Simulation summary

compound; symmetry; case; theory; result; experiment
indium(I) bromide; Cmcm, No. 63; -; PBEsol; "lattice constant a 4.468 Å; lattice constant b 12.02 Å; lattice constant c 4.493 Å; density 5.359 g/cm³; mean distance to the nearest neighbour 2.983 Å"; a = 4.46, b = 12.39, c = 4.73 Å (diffraction, on the paper's own axes), density = 4.96 g/cm³ (orthorhombic, 298 K)
face-centered cubic aluminum; -; at 12 GPa; PBEsol; "lattice constant a 3.868 Å; density 3.098 g/cm³; mean distance to the nearest neighbour 2.735 Å; shortest distance from Al to its first shell of neighbours 2.735 Å; longest distance from Al to its first shell of neighbours 2.735 Å; change in volume -10.59 %"; "Al (cubic, Fm-3m) at ambient pressure: density = 2.7 g/cm³ (293 K); Al (fcc, Fm-3m) at ambient pressure: a = 4.05 Å (298 K, X-ray diffraction)"
wurtzite gallium nitride; P63mc, No. 186; -1.6% biaxial strain in the (11-20) plane; PBEsol; "lattice constant a 3.154 Å; lattice constant c 5.103 Å; density 6.243 g/cm³; mean distance to the nearest neighbour 1.930 Å; shortest distance from N to its first shell of neighbours 1.930 Å; longest distance from N to its first shell of neighbours 1.937 Å"; "unstrained GaN (P63mc): a = 3.18, c = 5.166 Å (300 K); unstrained GaN (hexagonal, P63mc): density = 6.1 g/cm³ (293 K)"
Cr; Im-3m; at 2 GPa; PBEsol; "lattice constant a 2.806 Å; density 7.819 g/cm³; mean distance to the nearest neighbour 2.430 Å; shortest distance from Cr to its first shell of neighbours 2.430 Å; longest distance from Cr to its first shell of neighbours 2.430 Å; change in volume -0.694 %"; Cr (Im-3m) at ambient pressure: a = 2.88 Å, density = 7.19 g/cm³ (wrought metal)
Ti2CGe MAX phase; P63/mmc, No. 194; at 9 GPa; PBEsol; "lattice constant a 3.002 Å; lattice constant c 12.69 Å; density 6.045 g/cm³; mean distance to the nearest neighbour 2.226 Å; shortest distance from Ge to its first shell of neighbours 2.665 Å; longest distance from Ge to its first shell of neighbours 3.002 Å"; Ti2CGe (H-phase, P63/mmc) at ambient pressure: a = 3.079, c = 12.93 Å (X-ray diffraction), density = 5.64 g/cm³ (X-ray density, X-ray diffraction)
B2 PtAl; Pm-3m, No. 221; -; PBEsol; "lattice constant a 3.061 Å; density 12.86 g/cm³; mean distance to the nearest neighbour 2.651 Å; mean distance from Pt to its 8 nearest neighbours 2.651 Å"; PtAl (P213): density = 12.8 g/cm³ (X-ray)
gallium; Cmce, No. 64; -; PBEsol; "lattice constant a 4.524 Å; lattice constant b 7.576 Å; lattice constant c 4.446 Å; density 6.078 g/cm³; mean distance to the nearest neighbour 2.477 Å"; a = 4.52 Å (A11, 293 K, on the paper's own axes), density = 5.904 g/cm³ (orthorhombic, 302.8 K, solid)
D03 Cu3Al; -; -; r2SCAN; "lattice constant a 5.782 Å; density 7.477 g/cm³; mean distance to the nearest neighbour 2.504 Å"; a = 5.84 Å (β1, unstable phase, about 300 C)
Li2CuSb; F-43m, No. 216; -2% uniaxial strain along [111]; PBEsol; "lattice constant a 6.221 Å; density 5.498 g/cm³; mean distance to the nearest neighbour 2.648 Å; shortest distance from Cu to its first shell of neighbours 2.645 Å; longest distance from Cu to its first shell of neighbours 2.710 Å; mean transverse strain 0.195 %"; -
ε-ZrH2; I4/mmm; at 5 GPa; PBEsol; "lattice constant a 3.491 Å; lattice constant c 4.250 Å; density 5.979 g/cm³; mean distance to the nearest neighbour 2.043 Å; shortest distance from Zr to its first shell of neighbours 2.043 Å; longest distance from Zr to its first shell of neighbours 2.043 Å"; "ZrH2 (fct, I4/mmm) at ambient pressure: density = 5.61 g/cm³; ZrH2 (tetragonal, I4/mmm) at ambient pressure: a = 3.519 Å (298 K, body-centred tetragonal cell)"
LaCd; R-3m, No. 166; -; r2SCAN; "lattice constant a 5.558 Å; lattice constant c 6.798 Å; density 6.886 g/cm³; mean distance to the nearest neighbour 3.399 Å; mean distance from Cd to its 8 nearest neighbours 3.402 Å"; -
zinc-blende cadmium telluride; F-43m, No. 216; at 3 GPa; PBEsol; "lattice constant a 6.359 Å; density 6.200 g/cm³; mean distance to the nearest neighbour 2.753 Å; shortest distance from Cd to its first shell of neighbours 2.753 Å; longest distance from Cd to its first shell of neighbours 2.753 Å; change in volume -6.046 %"; "CdTe (cubic, F-43m) at ambient pressure: density = 5.85 g/cm³; CdTe (zincblende, F-43m) at ambient pressure: a = 6.481 Å (298 K)"
rock-salt BaS; Fm-3m; -; PBEsol; "lattice constant a 6.331 Å; density 4.434 g/cm³; mean distance to the nearest neighbour 3.166 Å; shortest distance from Ba to its first shell of neighbours 3.166 Å; longest distance from Ba to its first shell of neighbours 3.166 Å"; a = 6.39 Å (rock salt), density = 4.3 g/cm³ (cubic, 293 K)
rock-salt KCl; Fm-3m; at 2 GPa; PBEsol; "lattice constant a 6.069 Å; density 2.215 g/cm³; mean distance to the nearest neighbour 3.035 Å; shortest distance from K to its first shell of neighbours 3.035 Å; longest distance from K to its first shell of neighbours 3.035 Å; change in volume -8.305 %"; "KCl (Fm-3m) at ambient pressure: a = 6.293 Å (diffraction calibration standard); KCl (sylvite, Fm-3m) at ambient pressure: density = 2 g/cm³"
rock-salt indium monotelluride; -; at 3 GPa; PBEsol; "lattice constant a 6.051 Å; density 7.267 g/cm³; mean distance to the nearest neighbour 3.026 Å; shortest distance from In to its first shell of neighbours 3.026 Å; longest distance from In to its first shell of neighbours 3.026 Å; change in volume -5.187 %"; "InTe (I4/mcm) at ambient pressure: density = 6.29 g/cm³ (298 K); InTe (NaCl type, Fm-3m): a = 6.16 Å (made at high pressure and temperature)"
graphite (carbon); P63/mmc, No. 194; -; rev-vdW-DF2; "lattice constant a 2.465 Å; lattice constant c 6.603 Å; density 2.296 g/cm³; mean distance to the nearest neighbour 1.423 Å; shortest distance from C to its first shell of neighbours 1.423 Å; longest distance from C to its first shell of neighbours 1.423 Å"; a = 2.46, c = 6.7 Å (hexagonal), density = 2.255 g/cm³ (graphite 2H)
TaNi2; I4/mmm, No. 139; -; PBEsol; "lattice constant a 3.135 Å; lattice constant c 7.795 Å; density 12.93 g/cm³; mean distance to the nearest neighbour 2.569 Å; shortest distance from Ta to its first shell of neighbours 2.569 Å; longest distance from Ta to its first shell of neighbours 2.599 Å"; a = 3.154, c = 7.905 Å (diffraction)
K2Sb2Al2O7; P-3m1, No. 164; -; PBEsol; "lattice constant a 5.656 Å; lattice constant c 8.070 Å; density 3.622 g/cm³; mean distance to the nearest neighbour 1.962 Å"; a = 5.633, c = 8.045 Å (293 K, diffraction)
half-Heusler LiInSn; -; -; PBEsol; "lattice constant a 6.681 Å; density 5.357 g/cm³; mean distance to the nearest neighbour 2.893 Å"; a = 6.676 Å (MgAgAs type)
WMoC; R3m; -; PBEsol; "lattice constant a 2.959 Å; lattice constant c 14.49 Å; density 13.22 g/cm³; mean distance to the nearest neighbour 2.109 Å"; -
fluorite CdF2; Fm-3m; at 6 GPa; PBEsol; "lattice constant a 5.309 Å; density 6.675 g/cm³; mean distance to the nearest neighbour 2.299 Å; shortest distance from Cd to its first shell of neighbours 2.299 Å; longest distance from Cd to its first shell of neighbours 2.299 Å; change in volume -4.744 %"; CdF2 (CaF2 type, Fm-3m) at ambient pressure: a = 5.41 Å, density = 6.351 g/cm³ (powder, 303 K, X-ray diffraction)
B2AsSb; P-4m2, No. 115; -1.5% biaxial strain in the (001) plane; PBEsol; "lattice constant a 3.482 Å; lattice constant c 5.065 Å; density 5.903 g/cm³; mean distance to the nearest neighbour 2.124 Å; shortest distance from Sb to its first shell of neighbours 2.216 Å; longest distance from Sb to its first shell of neighbours 2.216 Å"; -
CaCN2; R-3m; at 6 GPa; PBEsol; "lattice constant a 3.529 Å; lattice constant c 14.71 Å; density 2.515 g/cm³; mean distance to the nearest neighbour 1.516 Å; shortest distance from C to its first shell of neighbours 1.229 Å; longest distance from C to its first shell of neighbours 1.229 Å"; "CaCN2 (F5_1 type, R-3m) at ambient pressure: a = 3.68, c = 14.88 Å; CaCN2 (trigonal, R-3m) at ambient pressure: density = 2.29 g/cm³ (293 K)"
CoCuAl3; P3m1, No. 156; -; PBEsol; "lattice constant a 4.040 Å; lattice constant c 4.894 Å; density 4.883 g/cm³; mean distance to the nearest neighbour 2.410 Å"; -